Simulation summary

Crystal, Space group, Case, experiment, Theory, Remark, Calculated band-gap energy [eV]
(0001) CoMgO3 surface, "R-3, No. 148", t_film = 13.5 Å, -, optPBE-vdW, -, 0.0
calcium diiodide (CaI2), "R-3m, No. 166", "2D form, 2 layers thick", bulk CaI2 (P-3m1): band gap 6.0 eV, HSEsol, -, 4.9
(010) Sc6AsS5 surface, "C2/m, No. 12", t_film = 11.0 Å, -, hybrid DFT (HSE06), -, 0.0
(010) HgK2Cl4 surface, "C2/m, No. 12", t_film = 4.2 Å, -, TASK, -, 4.6
(110) Ba4AsSe2 surface, "Cmcm, No. 63", t_film = 8.7 Å, -, HSE12s, doubtful: the gap is so narrow that the bands may be crossed or inverted, 0.1
(100) Al3Ga2InP6 surface, "C2, No. 5", t_film = 17.6 Å, -, DFT (r2SCAN), -, 1.5
GaPtBa, "P4/nmm, No. 129", -, -, TM, -, 0.0
Au3PdCu2Ca6, "Cmmm, No. 65", -, -, HSEsol, -, 0.0
(100) Ga2InAs2Sb surface, "Imm2, No. 44", t_film = 8.4 Å, -, hybrid DFT (HSE06), -, 1.5
Zn2CdMg3S6, "Cm, No. 8", -, -, DD-r2SCANH, -, 3.7
NiRh5, -, "thin film exposing the (110) face, ~8 Å slab cut parallel to {100} of the cubic parent structure, with Pt occupying the outermost Ni sites", -, hybrid DFT (HSE06), -, 0.0
platinum ditelluride (PtTe2), "C2/m, No. 12", "2D form, number of layers: 1", "PtTe2 (layered 1T, P-3m1): band gap 0.5 eV (monolayer, scanning tunneling spectroscopy)", HSE06+D3(BJ), -, 1.1
Y2PtIn, P4/mmm, "(110) surface, 7.5 Å film", -, HISS, -, 0.0
CdPb2Te3, "P-3m1, No. 164", -, -, hybrid DFT (HSE06), -, 0.5
AlGa6BN4As4, "P1, No. 1", -, -, WC, -, 0.0
(100) HfSc2Ge2 surface, "P4/mbm, No. 127", t_film = 10.7 Å, -, HSEsol, -, 0.0
AlNbHf2, "Cmcm, No. 63", -, -, hybrid DFT (HSE06), -, 0.0
(10-10) InNi2Y surface, "P63/mmc, No. 194", t_film = 11.3 Å, -, DFT (LDA), -, 0.0
(110) InAuMgCa surface, "C2/m, No. 12", t_film = 8.2 Å, -, hybrid DFT (HSE06), -, 0.0
TlRuTeO6, "P312, No. 149", -, -, hybrid DFT (HSE06), -, 0.0
Pt2HfMgSr, "I-4m2, No. 119", -, -, hybrid DFT (HSE06), -, 0.0
CsTlTeSe2, C2/m, "(010) surface, 8.1 Å film", -, DFT-PBEsol, -, 0.2
(110) ScNaCs2H6 surface, "Fm-3m, No. 225", t_film = 9.4 Å, -, hybrid DFT (HSE06), -, 3.9
(100) PtCo2 surface, "C2/m, No. 12", t_film = 15.4 Å, -, hybrid DFT (HSE06), -, 0.0